| formula | space group | case | method | ionization potential (IP) [eV] | experimental value |
|---|---|---|---|---|---|
| AlSb | F-43m | (110) surface, 11.0 Å film | DFT (LDA) | 5.01 | ionisation energy 5.22 eV ((110) face) |
| WS2 | - | sheet | DFT (LDA) | 6.04 | - |